First-principles data

formula & space group & case & method & remark & result & measured \\
\hline
Sc$_{7}$VPd$_{40}$Sn$_{8}$ & I4/mmm, tetragonal & - & r2SCAN meta-GGA & - & formation energy per atom -0.7 eV atom⁻¹ & - \\
CaB2O4 & P21 & - & HSE06 hybrid DFT & - & V/N 9 Å³/atom & CaB2O4 (Pccn): volume 10.35 Å³/atom (diffraction) \\
Sc$_{2}$Nb$_{5}$Ga$_{3}$Al$_{20}$ & Amm2, orthorhombic & - & r2SCAN meta-GGA & - & calculated band gap E$_{g}$ 0.0 eV & - \\
YUO$_{4}$ & Fddd, orthorhombic & - & HSE06 hybrid DFT & - & calculated band gap E$_{g}$ 3.0 eV & - \\
RaCa$_{7}$W$_{7}$MoO$_{32}$ & C2, monoclinic & - & r2SCANh & - & net magnetization 0.0 Bohr magnetons per atom & - \\
Ti3MoAl2 & P-3m1 & - & r2SCAN meta-GGA & - & mean formation energy of a set of vacancies 2.24 eV & - \\
K$_{9}$Sb$_{3}$H$_{5}$F & P4mm, tetragonal & - & the study of doping limits (r2SCAN+rVV10, against HSE06's band edges) & - & p-type doping limit relative to the valence band maximum 0.11 eV; n-type doping limit below the CBM 0.72 eV; lower of the two doping limits, each measured into the gap from its band edge 0.11 eV & - \\
Ta$_{4}$S & P4/nmm, tetragonal & - & r2SCAN+rVV10 & - & formation energy per atom -0.4 eV atom⁻¹ & - \\
ScAuPb & F$\bar{4}$3m, cubic & (100) surface plane & r2SCAN meta-GGA & may be polar & specific surface energy 1.3 J/m2 & - \\
Cs$_{3}$Cu$_{3}$Sb$_{2}$O$_{8}$ & R$\bar{3}$m, rhombohedral & - & an optimally tuned hybrid (PBE-based) & - & optimally tuned α$_{SR}$ 27.9 %; Wannier spread Ω of the orbital used for tuning 1.18 Å² & - \\
TiCoGa$_{5}$ & P4/mmm, tetragonal & (112) surface plane, non-spin-polarized & r2SCAN+rVV10 & - & specific surface energy 1.3 J/m2 & - \\
wurtzite ZnS & P63mc & - & r2SCANh & - & calculated band gap E$_{g}$ 3.5 eV & band gap 3.91 eV (2H, 2 K, gap at Gamma) \\
Rh$_{2}$Mo$_{3}$O$_{12}$ & Pbcn, orthorhombic & - & r2SCAN+U & - & calculated band gap E$_{g}$ 1.7 eV & - \\
Pt$_{3}$Te$_{8}$ & R$\bar{3}$, rhombohedral & (02$\bar{2}$1) surface plane & r2SCAN meta-GGA & perhaps lowered by a distortion & specific surface energy 0.3 J/m2 & - \\
TeSe & P3$_{1}$21, trigonal & - & G0W0@r2SCAN (with r2SCAN's spin-orbit coupling added) & - & minimum vertical band gap from one-shot GW with spin-orbit coupling 0.93 eV; calculated energy difference between the lowest direct and fundamental quasiparticle gaps (G₀W₀ including spin–orbit coupling) 0.02 eV & - \\
La24AcAs23 & I4/mmm & - & r2SCAN+rVV10 & - & formation energy per atom -1.5 eV atom⁻¹ & - \\